Q: What does OFR2 give for cubic MgYPdCu (space group F-43m)?
A: The electronic DOS in a window of about ±0.2 eV centered on the Fermi energy is 0.623 states/eV per atom and the average Fermi velocity is 5.933 10⁵ m/s.

Task: estimate the r²SCAN result for tetragonal Ca3BN3 (space group P4/mmm).
Answer: lowest Γ-point phonon frequency excluding acoustic modes (imaginary reported as negative) 109.2 cm-1, average lattice thermal conductivity at room temperature 10.96 W/m·K, lattice thermal conductivity perpendicular to the c axis at room temperature 13.63 W/m·K, lattice thermal conductivity in the c direction at room temperature 5.606 W/m·K and average lattice thermal conductivity of the isotopically pure crystal at room temperature 11.24 W/m·K

Task: estimate the DD-RSH-CAM result for Cs5K3S2Se2 (space group Cm) (+2.4% uniaxial strain along [100]).
Answer: calculated minimum direct band gap 4.066 eV

Task: estimate the N12 result for trigonal Sb3Al3N2As4 (space group P3m1).
Answer: V/N 22 Å3/atom

Task: estimate the HSE result for FrRbAg2Te2 (space group P-3m1).
Answer: ρ 5.780 g/cc, nearest-neighbor distance averaged over all atoms 3.173 angstrom, unit cell dimension a 4.849 angstrom, c-axis length 11.00 angstrom and average nearest-neighbor distance at the 12-coordinate Rb site 3.819 angstrom

Q: What does AM05 give for tetragonal Lu2CrAuC (space group P4/mmm) (pressure: 4 GPa) (remark: doubtful: differences from other cells or methods may come from unequal k-meshes, smearings or other settings)?
A: The maximum local spin moment is 2.283 μB.

Task: estimate the r²SCAN result for orthorhombic LaAgInGa2 (space group Imm2).
Answer: ρ 7.484 g/cc, unit cell dimension a 4.366 angstrom, length of lattice vector b 4.428 angstrom and average nearest-neighbor distance at the 5-coordinate Ag site 2.662 angstrom

Q: What does HSE give for GaAlNSb (space group Pmn21)?
A: The V/N is 19 Å3/atom.

Q: What does r²SCAN give for monoclinic SrCuLaSe3 (space group P21/m) (remark: without LO-TO splitting)?
A: The top zone-centre optical mode is 193 cm-1.

Task: estimate the HSE result for trigonal Ti6C (space group P-31m) (remark: without LO-TO splitting).
Answer: top zone-centre optical mode 612 cm-1

Task: estimate the MACE-MPA-0 (machine-learned potential) result for zincblende HgS.
Answer: ΔE_f -0.1 eV/atom
In experiments on HgS (F-43m), the formation enthalpy is -54 kJ/mol (black, cubic, 298 K).

Task: estimate the PET-MAD-S 1.6+D3(BJ) (machine-learned potential) result for tetragonal LiNa2CuO2 (space group I4/mmm).
Answer: bulk modulus K 56 GPa

Q: What does SevenNet-l3i5 (machine-learned potential) give for FeIr7 (space group Fm-3m) (at 15 GPa) (remark: not the ground state)?
A: The V/N is 14 Å3/atom.

Q: What does GGA-PBEsol give for orthorhombic BaY2S2Se2 (space group Cccm)?
A: The orientationally averaged effective hole mass (harmonic average) is 0.968 m_e.

Task: estimate the PET-OMat-S (machine-learned potential) result for Ti6Nb2VZn3 (space group Cmmm) (+2.4% biaxial strain in the (001) plane, other dimensions held).
Answer: strain-induced change in total energy 13.36 meV atom⁻¹ and half-trace of the in-plane stress tensor (compression negative) 5.154 GPa

Task: estimate the r²SCAN result for Au2AgZn (space group P4/mmm) (remark: without LO-TO splitting).
Answer: top zone-centre optical mode 169 cm-1

Q: What does DSH give for monoclinic ordered AuAlS0.5Se1.5 (space group C2)?
A: The calculated minimum direct band gap is 3.511 eV.

Q: What does r²SCAN+D3(BJ) give for 3R-MoSe2 (biaxially strained by +1.2% in the (0001) plane)?
A: The strain perpendicular to the (0001) plane is -0.730 %.

Q: What does r²SCAN give for orthorhombic ZrPtGeSi (space group Pmn21)?
A: The calculated bandgap is 0.0 eV.

Task: estimate the GGA-PBEsol result for CsCl-type RhIn (space group Pm-3m) (+0.8% biaxial strain in the (110) plane) (remark: without LO-TO splitting).
Answer: top zone-centre optical mode 183 cm-1

Task: estimate the MACE-MPA-0 (machine-learned potential) result for monoclinic CaRu2S4O2 (space group C2).
Answer: V/N 17 Å3/atom

Task: estimate the TM result for stannite Cu2ZnGeSe4 (space group I-42m).
Answer: calculated bandgap 0.0 eV
In the lab, Cu2ZnGeSe4 (phase not stated) shows a band gap of 1.63 eV (direct).

Task: estimate the PET-OMAD-S (machine-learned potential) result for hexagonal SrPdSb (space group P-6m2) (+1% uniaxial deformation along [1-100]).
Answer: strain-induced change in total energy 0.472 meV atom⁻¹ and σ_uniaxial (tensile > 0) 0.564 GPa

Task: estimate the GGA-PBEsol result for tetragonal IrPt2Zn (space group P4/mmm).
Answer: electronic DOS in a window of about ±0.2 eV centered on the Fermi energy 0.773 states/eV per atom, average Fermi velocity 4.468 10⁵ m/s, VRH shear modulus G 95.03 GPa, Young's modulus E in the Hill approximation 254.6 GPa, second-order elastic constant C11 330.5 GPa and second-order elastic constant C12 249.3 GPa

Task: estimate the DFT-LDA result for rhombohedral In3Ga4P7 (space group R3m) (remark: doubtful: it includes the strain energy of another functional's geometry).
Answer: ΔE_f -0.3 eV/atom

Task: estimate the r²SCAN result for vacancy-ordered double perovskite Rb2SnCl6 (space group Fm-3m) (+1% uniaxial strain along [001]).
Answer: lowest Γ-point phonon frequency excluding acoustic modes (imaginary reported as negative) 24.09 cm-1, average high-frequency dielectric constant 2.731, direction-averaged n(0) 1.652 and n_e − n_o 0.000
When unstrained Rb2SnCl6 (Fm-3m) is measured, the refractive index is 1.665 (powder, at 589 nm, grain immersion in white light).

Task: estimate the HSE result for monoclinic ordered ZnS0.25Te0.75 (space group Cm).
Answer: calculated bandgap 1.7 eV

Q: What does DFT-LDA give for Mg2RuGa3 (space group R-3m)?
A: The V/N is 16 Å3/atom.

Q: What does r²SCAN give for rhombohedral K2H6GeO6 (space group R-3)?
A: The V/N is 10 Å3/atom.

Task: estimate the PBEsol+D3 result for orthorhombic Ag2SiS3 (space group Cmc21).
Answer: orientationally averaged effective hole mass (harmonic average) 0.759 m_e

Q: What does HSE give for Al7P5As2 (space group R3m)?
A: The calculated minimum direct band gap is 2.996 eV.

Task: estimate the HSE result for In3AlSb4 (space group Pmm2).
Answer: calculated bandgap 0.7 eV